Computed values

breithauptite (nickel antimonide) (P6₃/mmc), (10-10) slab, 13.7 Å thick layer by LDA → DOS within ~0.2 eV of EF 0.598 states/eV per atom
CrFe2Al (Fm-3m), neutral Fe-on-Al antisite, 32-atom cell by PBEsol (remark: doubtful) → average displacement of first-nearest-neighbor atoms away from the defect site -0.023 angstrom, greatest distance moved by any host atom 0.056 angstrom
Pb₂SSe (11-20) (R-3m), 8.5 Å thick layer by revPBE → computed bandgap 1.19 eV [experimental value: bulk PbS0.5Se0.5 (alloy, Fm-3m): band gap 0.33 eV (300 K)]
MgSn₂O₃ (P2₁/m), neutral Mg vacancy, 24-atom supercell, referenced to the pure elements by SevenNet-l3i5+D3(BJ) (machine-learned potential) → formation energy E_f 3.51 eV
BaSrMnSnO₆ (P3m1) by PBE → hole conductivity effective mass (directional harmonic mean) 3.000 m_0, highest Γ-point phonon frequency of the simulation cell 611.0 cm^-1, highest spin moment of any atom 2.735 μ_B
GaAlP₂ (P3m1), neutral P vacancy (site 6 of 6), 36-atom supercell, referenced to the pure elements by MACE-MPA-0+D3(BJ) (machine-learned potential) → formation energy E_f 2.86 eV
C54 titanium digermanide (010), 8.5 Å thick layer by PBEsol → DOS within ~0.2 eV of EF 0.546 states/eV per atom
MnVSi₂ (P2₁) by LDA → DOS within ~0.2 eV of EF 0.907 states/eV per atom, spin polarization near the Fermi level 0.91 %, highest spin moment of any atom 0.445 μ_B
ScV₃NiN₅ (Amm2) by PBEsol → mean atomic volume 14.7 Å3/atom
Hf₇ZrN₈ (P-6m2) by PBEsol → unit-cell edge length a 3.125 angstrom, unit-cell edge length c 21.55 angstrom
BaCdO2 (P4/mmm) by PBE → bulk modulus B0 80 GPa
gamma-lithium aluminate by PBE → computed widest band gap in the vicinity of the Fermi level 4.618 eV, computed HOMO-LUMO gap 4.618 eV
Al2PAs (R3m), (11-20) surface, 3.9 Å film by LDA (remark: doubtful: it includes the strain energy of another functional's geometry) → E_surf 0.80 J/m2
tetragonal strontium titanate (100), 11.0 Å thick layer by PBE → ionization potential 6.25 eV [experimental value: SrTiO3 (cubic perovskite, Pm-3m): ionisation energy 7.5 eV ((001) face, photoelectron spectroscopy)]
bismuth oxysulfide (101) (I4/mmm), 11.1 Å thick layer by PBEsol → computed bandgap 1.63 eV
InSbTe3 (R3m) by LDA (remark: doubtful) → DOS within ~0.2 eV of EF 0.196 states/eV per atom